Simulation summary

With r2SCAN+rVV10, we obtain for FeIn2Se3S [P21/c] a mass per unit volume of 5.44 g/cc, a ΔE vs. competing phases of 14 meV per atom and a cohesive energy per atom of 3.68 eV atom⁻¹.

With r2SCAN+rVV10, we obtain for Gd2PdAuSe5 [P-1] a mass per unit volume of 7.87 g/cc, a ΔE vs. competing phases of 100 meV per atom, a cohesive energy per atom of 4.59 eV atom⁻¹ and an electronic density of states at the Fermi level N(EF) of 0.33 per eV per atom.

Calculations on Ag5S3 [P21/c] with r2SCAN+rVV10 yield a cell volume per atom of 19.3 Å^3/atom.

With r2SCAN, we obtain for SrLa [P2/c] a largest site-resolved magnetic moment of 0.42 Bohr magnetons, a saturation magnetization of 0.00 T, an abs((N_↑ − N_↓)/(N_↑ + N_↓)) at EF of 0.00 % and a FM stabilisation energy against the most favourable competing order of -50 meV per magnetic atom.

Calculations on Pb2InGaTe5 [Cm] with r2SCAN+rVV10 yield a cell volume per atom of 36.3 Å^3/atom.

With r2SCAN+U, we obtain for Sr2NiO4 [I4/mmm] a largest site-resolved magnetic moment of 0.85 Bohr magnetons, a saturation magnetization of 0.00 T, an abs((N_↑ − N_↓)/(N_↑ + N_↓)) at EF of 100 % and a FM stabilisation energy against the most favourable competing order of 9.3 meV per magnetic atom.

With r2SCAN+U, we obtain for CsFe3W2O11 [P321] a magnetisation μ₀M with spins free to rotate of 0.00 T and a net magnetisation per magnetic atom with non-collinear spins allowed of 0.00 Bohr magnetons.

Calculations on Fe4CoB2P [I4/mcm] with r2SCAN yield a bulk modulus B0 of 193 GPa.

Calculations on NiAu4S3 [P-1] with r2SCAN+rVV10 yield a mass per unit volume of 10.58 g/cc, a ΔE vs. competing phases of 62 meV per atom, a cohesive energy per atom of 3.81 eV atom⁻¹ and an electronic density of states at the Fermi level N(EF) of 0.14 per eV per atom.

Calculations on Li7Mn20O40 [Cm] with r2SCAN+U yield a ΔEf of -1.99 eV atom⁻¹.

Calculations on RuMoF6 [Imma] with r2SCAN+U yield a largest site-resolved magnetic moment of 1.72 Bohr magnetons, a saturation magnetization of 0.00 T and a FM stabilisation energy against the most favourable competing order of -4.8 meV per magnetic atom.

With r2SCAN+rVV10, we obtain for ScTiSbO6 [P42nm] a cell volume per atom of 11.3 Å^3/atom.

Calculations on MgW3O8 [P2/m] with r2SCAN+U (remark: the magnetic order is undecided) yield a largest site-resolved magnetic moment of 0.96 Bohr magnetons and a saturation magnetization of 0.34 T.

Calculations on tantalum arsenide [P63/mmc] with r2SCAN yield a cell volume per atom of 17.6 Å^3/atom.

Calculations on CoNi [R-3m] with r2SCAN yield a theoretical E_gap of 0.00 eV.

Calculations on NiNb3S6 [P6322] with r2SCAN yield a bulk modulus B0 of 88 GPa.

Calculations on FrMoO3F [Cmm2] with r2SCAN+rVV10 yield a total magnetic moment per atom of 0.00 Bohr magnetons per atom.

Calculations on KSrGd2Y3O5Cl6 [Cm] with HSE06 yield a largest site-resolved magnetic moment of 6.88 Bohr magnetons, a saturation magnetization of 0.00 T and a FM stabilisation energy against the most favourable competing order of -21 meV per magnetic atom.

Experiment gives MgFe2O4 (Fd-3m) an ordered moment of 3.89 μB (spinel, for Fe, Fe3+ on tetrahedral A site, 14 mol% Mg on A sites, neutron diffraction) and a saturation magnetisation of 0.145 T (298 K). Calculations on spinel magnesium ferrite with r2SCAN+U yield a largest site-resolved magnetic moment of 4.03 Bohr magnetons, a saturation magnetization of 0.00 T and a FM stabilisation energy against the most favourable competing order of -2 meV per magnetic atom.

Calculations on MgGa2GeN4 [Pc] with r2SCAN yield a ΔEf of -0.68 eV atom⁻¹.

Calculations on Na5LiB6O12 [C2] (compare: mixture) with LDA against the same mixture relaxed again yield an E(compound) − E(competing-phase mixture) in DFT-LDA of 11 meV per atom.

Calculations on V3BC2 [C2] with r2SCAN yield a ΔE vs. competing phases of 30 meV per atom.

Experimentally, SnF4 (I4/mmm) has a volume of 13.01 Å³/atom (diffraction). Calculations on SnF4 [I4/mmm] with r2SCAN+rVV10 yield a cell volume per atom of 12.7 Å^3/atom.

Calculations on Ti3VC4 [Cmmm] with r2SCAN yield a ΔEf of -0.87 eV atom⁻¹.

Calculations on Ca2OClF [I-4m2] with r2SCAN yield a cell volume per atom of 18.6 Å^3/atom.

With PBEsol+DMFT at 600 K with a fixed double counting, we obtain for FeCo2Pd3 [Cmmm] (double counting: fixed, bands: pbesol, kelvin: 600) a smaller of the magnetic-ion shares of the valence and conduction band edge states in DMFT, taken as 0 when no gap exists or a wide band sets it of 0.00 % and a DMFT average long-lived local moment per Fe atom of 2.88 Bohr magnetons.

Calculations on the (100) surface plane of Na2OsVO6 [C2/m] with r2SCAN yield a vacuum work function of 4.10 eV.

With HSE06 with spin-orbit coupling, we obtain for Ca2SnGe5Se8 [Cmmm] an E_inv (HSE06, negative for inverted bands) of -0.47 eV.

Calculations on InSi2Sb [I4/mmm] with r2SCAN+rVV10 yield a theoretical E_gap of 0.00 eV.

Calculations on HfSbSiSe6 [Cm] with r2SCAN+rVV10 yield a mass per unit volume of 5.14 g/cc, a ΔE vs. competing phases of 70 meV per atom and a cohesive energy per atom of 4.09 eV atom⁻¹.

With r2SCAN, we obtain for FeCo4SiB2 [I4/mcm] a largest site-resolved magnetic moment of 2.70 Bohr magnetons, a saturation magnetization of 0.00 T, an abs((N_↑ − N_↓)/(N_↑ + N_↓)) at EF of 0.00 % and a FM stabilisation energy against the most favourable competing order of -19 meV per magnetic atom.

Calculations on BaSr3Pt5 [Cm] with the learned potential PET-MAD, at its own relaxed structure and not DFT's yield an equilibrium volume predicted by a machine-learned interatomic potential of 25.93 Å^3/atom, an E_f (MLIP energies, MLIP-relaxed geometries) of -0.816 eV atom⁻¹ and a ΔE_MLIP vs. competing phases (all phases MLIP-relaxed) of 109 meV per atom.